Simulation summary

Within DFT-PBE, rhombohedral TaBiBa2O6 (+1% biaxial strain in the (0001) plane) is found to have a computed smallest valence-to-conduction band gap at the same k-point of 2.546 eV. Measurements on TaBiBa2O6 (R-3) find a band gap of 3.2 eV (film, 40 nm, optical absorption).
tantalum niobium nitride (TaNbN2) in Pmma, orthorhombic was studied in SevenNet-l3i5 (machine-learned potential), where its mean atomic volume equals 10.9 Å³/atom.
An isolated sheet of molybdenum selenide (MoSe2) (on the lattice of MoS2) was studied in SevenNet-0+D3(BJ) (machine-learned potential), where its min. optical phonon freq. at Γ (imag. as negative) equals 124.1 1/cm.
Within HSEsol, InBiF4 in Cmmm is found to have a computed band gap Eg of 2.03 eV.
Within GW (G0W0@PBE), Al4P2AsSb in P-42m (-1.2% uniaxial strain along [110]) is found to have a computed smallest valence-to-conduction band gap at the same k-point of 1.037 eV.
alpha-PbCsBr3 (+1.6% uniaxial strain along [111]) was studied in DFT-r2SCAN, where its a-axis lattice constant equals 5.951 angstrom, its mass density equals 4.571 g/cm3, its ⟨dNN⟩ equals 3.216 angstrom, its shortest Pb–neighbor distance in the first coordination shell equals 2.975 angstrom, its longest Pb–X distance (X = first-shell neighbor) equals 2.975 angstrom and its average strain perpendicular to the loading direction equals -0.630 %. Experimentally, unstrained PbCsBr3 (cubic perovskite, Pm-3m) has a = 5.874 Å. Experimentally, unstrained PbCsBr3 (orthorhombic, Pnma) has a density of 4.87 g/cm³ (300 K).
BaSrTi2O6 in P4mm (+1.5% biaxial strain in the (001) plane) was studied in optB88-vdW (remark: doubtful: the cell isn't fully relaxed), where its average electron effective mass equals 0.62 m0.
Within DFT-PBEsol, the Mn-Cu-Al compound Mn2CuAl in Pmmm, orthorhombic (+2.25% shear strain between [010] and [100]) (remark: doubtful) is found to have a shear stress component of 2.870 GPa.
AgBi2 in Cmcm was studied in DFT-PBEsol (remark: without LO-TO splitting), where its top zone-centre optical mode equals 107 1/cm.
Within DFT-PBE, NiZnSSe in Cm is found to have a formation energy of -0.39 eV atom⁻¹.
Within PET-OMAD-S (machine-learned potential), lutetium lanthanum iridium boride (LuLaIr6B4) in P6/mmm, hexagonal is found to have a formation energy of -0.62 eV atom⁻¹.
Within DFT-PBEsol, half-Heusler LuNiBi in F-43m is found to have a mass density of 11.70 g/cm3, a ⟨dNN⟩ of 2.733 angstrom, an a-axis lattice constant of 6.311 angstrom and an average Lu-site bond length (4 nearest neighbors) of 2.733 angstrom. Experimentally, LuNiBi (F-43m) has a = 6.335 Å (polycrystal, powder X-ray diffraction).
Within DFT-PBE, Ti5ZrN4O6 in Cm, monoclinic (+1% biaxial strain in the (001) plane) is found to have a mean atomic volume of 12.3 Å³/atom.
Within DFT-r2SCAN, chromium silicide (CrSi2) in P6422, hexagonal (+1.2% uniaxial strain along [0001]) is found to have a computed smallest valence-to-conduction band gap at the same k-point of 0.821 eV. Experiment gives unstrained CrSi2 (P6222) a smallest direct gap of 0.67 eV (optical absorption).
Within DFT-r2SCAN, Mg2GeCrO5 in P4/nmm, tetragonal is found to have a highest spin magnetic moment among all atomic sites of 3.630 μB.
lutetium aluminum nitride (LuAlN2) in I41/amd, tetragonal was studied in DFT-PBEsol, where its hole effective mass mh* harmonically averaged over directions equals 0.388 m0.